DFT-PBEsol run on ZnPdCuSn in #119 finished: volume = 15.2 Å³/atom
r2SCAN+D3(BJ)-ATM run on Heusler ScPd2In in Fm-3m finished: volume = 17.2 Å³/atom
r2SCAN-L run on Ti3Ni2PdGe3 in #38 finished: volume = 14.5 Å³/atom
r2SCAN+rVV10 run on TiVB4 in #191, 2:2 superlattice finished: volume = 8.1 Å³/atom
r2SCAN+SOC run on LaLiSTe in #166, (10-10) plane strained biaxially by +1.5% finished: volume = 28.4 Å³/atom
DFT-PBEsol run on AlB3P4 in #8, (010) plane strained biaxially by +0.8% finished: volume = 13.7 Å³/atom
DFT-PBEsol run on anti-ReO3 Cu3N, under uniaxial strain of +1.5% in the [111] direction finished: volume = 13.6 Å³/atom [experiment: unstrained Cu3N (Pm-3m): volume = 13.87 Å³/atom (diffraction)]
r2SCAN+rVV10 run on Sn3O4 in #14, (100) plane strained biaxially by +3.6% finished: volume = 17.0 Å³/atom
LAK run on rocksalt GeSe finished: volume = 23.8 Å³/atom [experiment: GeSe (Pnma): volume = 22.57 Å³/atom (diffraction)]
DFT-PBEsol run on Cd2Pb2AsP2Sb in #5 finished: volume = 29.3 Å³/atom
WC run on CsRbBr2 in #187, 3:3 superlattice finished: volume = 43.3 Å³/atom
DFT-PBEsol run on InSiP in #160 finished: volume = 23.4 Å³/atom